NaBNH5 (Pbca): calculated and measured properties

Volume
- calculated, r2SCAN+rVV10: 8.83 Å³/atom
- expt.: 9.50 Å³/atom (173 K, diffraction)